Simulation summary

Mg4S2SeTe (space group P-4m2) | HSEsol | computed energy band gap 2.3 eV
tetragonal strontium aluminum niobate (space group P4/mmm, No. 123), uniaxially strained by -1% along [001] | mBJ | computed energy band gap 1.4 eV
monoclinic Rb2AsGeH (space group P21/m, No. 11), in the unit cell of Rb2AsSnH | HSE12 | computed energy band gap 0.6 eV
SC16 GaAs (space group Pa-3) | HISS | computed energy band gap 0.3 eV [experimental value: GaAs (cubic, F-43m): band gap 1.4 eV (298 K)]
tetragonal TiAgGe2 (space group P4/nmm, No. 129) | HSE03 | computed energy band gap 0.0 eV
PbSn2ZnTe4 (space group Pmm2), at 0.5 GPa | HSE06 hybrid DFT | computed energy band gap 0.0 eV
AlB4N5 (space group I-4), +3% uniaxial strain along [001] | DFT-LDA | computed energy band gap 3.7 eV
orthorhombic Bi3NbO7 (space group C2221, No. 20), +0.8% (010) biaxial strain | DFT (PBEsol) | computed energy band gap 2.0 eV
triclinic C4H6N2O4 (space group P-1, No. 2), at p = 3 GPa | r2SCAN+D3(BJ)-ATM | computed energy band gap 3.4 eV
MgSc2Se4 (space group P-42m) | DFT (PBEsol) | computed energy band gap 2.1 eV [experimental value: MgSc2Se4 (Fd-3m): optical gap 2.3 eV (a weak edge, below a stronger one near 2.8 eV, at 295 K, from a Tauc plot of absorption, on a powder)]
rhombohedral cadmium metagermanate (space group R-3c, No. 167), at p = 10 GPa | HSE06+D3(BJ) | computed energy band gap 3.3 eV
triclinic LuPd3Au (space group P1, No. 1), P1-ordered, unlike-pair fraction 39% | HSE06 hybrid DFT | computed energy band gap 0.0 eV
tetragonal Cd3SeTe2 (space group I-4m2, No. 119), in the unit cell of Hg3SeTe2 | HSE06 hybrid DFT | computed energy band gap 1.4 eV
Cd3Al2S5Se (space group R3), on the lattice of Zn3Al2S5Se | HSE06 hybrid DFT | computed energy band gap 3.1 eV
Ba2In2O5 (space group C2/m) | HSE06 hybrid DFT | computed energy band gap 3.2 eV [experimental value: Ba2In2O5 (Ima2): optical gap 2.94 eV (at an unstated temperature, by diffuse reflectance spectroscopy, on a polycrystal)]
monoclinic C5FeO5 (space group C2/c, No. 15), at p = 4 GPa | SOGGA | computed energy band gap 3.4 eV
triclinic Ba4Si2N4Br2ICl (space group P1, No. 1) | HSE06 hybrid DFT | computed energy band gap 3.8 eV
trigonal TiSn2O6 (space group P-31m, No. 162), P-31m-ordered, unlike-pair fraction 33% | MN15 | computed energy band gap 5.6 eV
monoclinic Co2Pd2Ni3 (space group Cm, No. 8), +4.5% shear deformation between [010] and [100] | PBEsol+DMFT | computed energy band gap 0.0 eV
polar orthorhombic hafnium oxide (space group Pca21, No. 29), -2.25% [001] uniaxial strain, lateral dimensions fixed | HSE06 hybrid DFT | computed energy band gap 6.2 eV [experimental value: unstrained HfO2 (monoclinic, P21/c): band gap 6.0 eV (approximate)]
trigonal In4NPAs2 (space group P3m1, No. 156), at p = 4 GPa | HSE06 hybrid DFT | computed energy band gap 0.0 eV
C10H4F2O2Se (space group Pnma) | HSE06+D3 | computed energy band gap 4.2 eV
orthorhombic PdSiTe (space group Pca21, No. 29) | HSE12 | computed energy band gap 0.0 eV
trigonal Cs6OSe2 (space group P-3m1, No. 164), in the unit cell of Rb6OSe2 | DFT-LDA | computed energy band gap 2.1 eV
orthorhombic Sr2CaSe3 (space group Cmcm, No. 63), +3.38% shear deformation between [001] and [010] | HSE06 hybrid DFT | computed energy band gap 2.6 eV
hexagonal VCo3B2 (space group P6/mmm, No. 191) | vdW-DF2 | computed energy band gap 0.0 eV
C12H12P2S2 (space group P-1), at 3 GPa | HSE12s | computed energy band gap 2.3 eV
tetragonal CaFe2Si2 (space group I4/mmm, No. 139), uniaxially strained by -3% along [001] | r2SCAN meta-GGA | computed energy band gap 0.0 eV
cubic NaCaAs (space group F-43m, No. 216), in the unit cell of NaCaP | HSE06 hybrid DFT | computed energy band gap 2.5 eV
trigonal HfTi4Se5Te5 (space group P3m1, No. 156) | rev-vdW-DF2 | computed energy band gap 0.0 eV
vacancy-ordered double perovskite cesium hexachloroplatinate, uniaxially strained by +0.8% along [110] | GLLB-SC | computed energy band gap 3.6 eV [experimental value: unstrained Cs2PtCl6 (Fm-3m): optical gap 2.16 eV (powder)]
triclinic Fr5BrClI3 (space group P-1, No. 2), P1-ordered, unlike-pair fraction 42% | HSE06 hybrid DFT | computed energy band gap 4.5 eV